compound; space group; case; experimental value; method; result
ScCuTe2; No. 156; -; -; PBE+U; average volume per atom 27.1 Å³ per atom
MnCo4Ni3; No. 115; +2% strain along the [001] axis, no transverse cell relaxation; -; LDA; "density of states within about 0.2 eV of the Fermi energy 1.118 states/eV per atom; spin polarisation of the electronic states near the Fermi level -28.75 %; maximum local spin moment 2.883 μB"
CdMgSTe; R3m; +1% biaxial strain in the (10-10) plane; -; PET-MAD-S 1.6 (machine-learned potential); "E_strain 1.369 meV atom⁻¹; half-trace of the in-plane stress tensor (compression negative) 0.746 GPa"
HfGeO4; P-4m2; -; -; GGA-PBEsol; conduction-band effective mass 0.25 m_0
SnSi7Ge8; No. 6; ε_biax = +1% in the (100) plane; -; GGA-PBEsol; "maximum first-shell Si–neighbour separation r_max 2.458 Å; εzz (z normal to the (100) plane) -0.630 %"
Y2Mg3Cd5; No. 38; -; -; SCAN; density of states within about 0.2 eV of the Fermi energy 0.481 states/eV per atom
WMo6; No. 148; ε_biax = -2% in the (0001) plane; -; GGA-PBEsol; average volume per atom 15.1 Å³ per atom
erbium disilicide; No. 191; -; -; GGA-PBEsol; magnetization M 0.77 μB per atom
Pt2Ni2GeSi3; Pm; -; -; PET-OMat-S (machine-learned potential); lowest zone-centre optic mode frequency (negative when imaginary) 63.71 1/cm
vanadium carbide; No. 187; ε_biax = -1% in the (0001) plane; unstrained VC (Fm-3m): volume 9.14 Å³/atom (diffraction); r²SCAN; average volume per atom 9.1 Å³ per atom
AlB7N8; No. 44; under 8 GPa; -; LDA; average volume per atom 8.0 Å³ per atom
luzonite-type In3GaAs4; No. 215; -4.5% strain along the [110] axis, no transverse cell relaxation; -; LDA; "average nearest-neighbor distance 2.474 Å; min. Ga–1NN distance 2.412 Å; maximum first-shell Ga–neighbour separation r_max 2.436 Å"